Simulation summary

crystal	space group	system	theory	remark	result	experiment
orthorhombic Cs2Tl2Br3Cl3	Fmm2, no. 42	under uniaxial strain of +1.6% in the [010] direction, other dimensions fixed	GGA-PBEsol	-	calculated minimum direct energy gap 1.159 eV	-
Pt7Rh3	P3m1	-	PET-OMat-S (machine-learned potential)	-	cell volume per atom 15 Å3/atom	-
monoclinic ordered NiGe0.5Si0.5	P21/m, no. 11	(001) biaxial strain, ε = +1%	GGA-PBEsol	-	lattice parameter a 5.281 angstrom; b lattice parameter 3.404 angstrom; lattice parameter c 5.606 angstrom; density ρ 7.186 g cm⁻³; mean NN distance 2.299 angstrom; minimum distance from Ge to its nearest neighbors 2.334 angstrom	-
orthorhombic InAlPAs	Pmm2, no. 25	(001) biaxial strain, ε = -1.5%	PET-OMat-S (machine-learned potential)	-	strain energy E_s 3.404 meV/atom; mean in-plane stress (negative in compression) -1.477 GPa	-
inverse spinel CdIn2O4	Imma, no. 74	-	GGA-PBEsol	-	cell volume per atom 14 Å3/atom	CdIn2O4 (Fd-3m): volume = 13.75 Å³/atom (diffraction)
cubic Na3AsSe3	P213, no. 198	(001) biaxial strain, ε = -2.4%	PET-MAD-S 1.6 (machine-learned potential)	-	strain energy E_s 3.780 meV/atom; mean in-plane stress (negative in compression) -1.052 GPa	-
open-framework Si (Si24)	-	(100) biaxial strain, ε = +1.5%	HSE06@PBE	-	calculated minimum direct energy gap 1.217 eV	unstrained Si (Cmcm): smallest direct gap = 1.39 eV (powder, optical absorption edge)
orthorhombic Al4NP2As	Amm2, no. 38	at 8 gigapascals	r²SCAN	-	calculated band gap 0.0 eV	-
hexagonal K3Mo2O7I	P63/mmc, no. 194	-	GGA-PBEsol	-	reciprocal of the direction-averaged inverse hole effective mass 5.523 m_0; isotropic shear modulus μ (Hill approximation) 8.38 GPa; aggregate Young's modulus Y (VRH) 22.66 GPa; C11 31.90 GPa; C12 16.88 GPa	-
cubic GaPt7	Fm-3m, no. 225	at the lattice parameters of LiPt7	GGA-PBEsol	-	calculated band gap 0.0 eV	-
orthorhombic CrZn3Fe8O16	C222, no. 21	-	PBE+U	-	lattice parameter a 8.450 angstrom; b lattice parameter 8.616 angstrom; lattice parameter c 8.618 angstrom	-
cubic Sn2HfZrO6	Fm-3m, no. 225	-	MACE-MPA-0 (machine-learned potential)	-	cell volume per atom 14 Å3/atom	-
B2 OsSi	-	shear strain of +4.5% between the [110] and [001] directions	optB88-vdW	doubtful	DOS near E_F (about ±0.2 eV) 0.134 states/eV per atom; strain energy E_s 6.606 meV/atom	-
orthorhombic In2Ga2P3Sb	Amm2, no. 38	under uniaxial strain of -2.4% in the [100] direction	LDA	-	strain energy E_s 4.442 meV/atom; uniaxial stress (tension positive) -2.456 GPa	-
tetragonal PbTi2SiO6	P4/mmm, no. 123	-	GGA-PBE	doubtful: it includes the strain energy of another functional's geometry	E_f -2.1 eV per atom	-
hexagonal GdNiP	P63/mmc, no. 194	-	PBE+U	-	E_f -1.2 eV per atom	-
GeSe	-	nanosheet, uniaxially strained in-plane by +2%, normal to a shortest lattice vector	LDA	-	calculated minimum direct energy gap 0.937 eV	-
rhombohedral Li2Co3SbO8	R-3m, no. 166	-	HSE	-	calculated minimum direct energy gap 3.801 eV	-
trigonal MgCdZn2O4	P3m1, no. 156	(11-20) biaxial strain, ε = -1%	GGA-PBEsol	-	strain component in the direction normal to (11-20) 1.226 %	-
Ag3In	I4/mmm	at 6 GPa	PET-OMat-S (machine-learned potential)	-	cell volume per atom 18 Å3/atom	Ag3In (Pm-3m) at ambient pressure: volume = 17.79 Å³/atom (diffraction)
trigonal ZnSiCS	P3m1, no. 156	-	RPBE	-	calculated band gap 1.4 eV	-
monoclinic Zr2TiGeO8	Cm, no. 8	at 20 gigapascals	r²SCAN	-	cell volume per atom 12 Å3/atom	-
orthorhombic MgHgZnTe3	C2221, no. 20	-	PBE0@PBE	-	calculated band gap 2.3 eV	-
monoclinic TaSbO5	P2/m, no. 10	(001) biaxial strain, ε = +0.8%	GGA-PBE	-	d_max from O to its first coordination shell 2.217 angstrom; strain component in the direction normal to (001) -0.694 %	-
HSnPO3	-	nanosheet	HSE06@PBE	-	conduction band minimum below the vacuum level 1.6 eV	-
cubic PtHg2	Fm-3m, no. 225	-	GGA-PBE	-	DOS near E_F (about ±0.2 eV) 0.342 states/eV per atom; avg. Fermi velocity v_F 10.34 10⁵ m/s; isotropic shear modulus μ (Hill approximation) 12.17 GPa; aggregate Young's modulus Y (VRH) 34.78 GPa; C11 96.95 GPa; C12 73.42 GPa	-
monoclinic AsPSe3	C2/m, no. 12	-	PET-OMAD-S+D3(BJ) (machine-learned potential)	-	E_f -0.1 eV per atom	-
hexagonal CuO	P63/mmc, no. 194	(0001) biaxial strain, ε = +3%	LDA	doubtful: it relaxed to a cell whose proportions differ from the given one's by over 8%	cell volume per atom 11 Å3/atom	unstrained CuO (C2/c): volume = 10.13 Å³/atom (diffraction)
cubic CsAu	Pm-3m, no. 221	-	optB88-vdW	-	reciprocal of the direction-averaged inverse hole effective mass 0.167 m_0	-
Sb2OTe2	-	nanosheet, in-plane ε_xx = ε_yy = -0.75%	HSE06@PBE	-	calculated band gap 1.4 eV	-
hexagonal Fe2Se3O9	P63/m, no. 176	under uniaxial strain of -1.5% in the [0001] direction	LDA+U	not the ground state	net magnetization 0.7 μB per atom	-
MnFe2PdB2	Cmm2	+3% biaxial strain in the (100) plane, other dimensions held	GGA-PBEsol	-	mean NN distance 2.208 angstrom; minimum distance from Fe to its nearest neighbors 2.136 angstrom; d_max from Fe to its first coordination shell 2.871 angstrom	-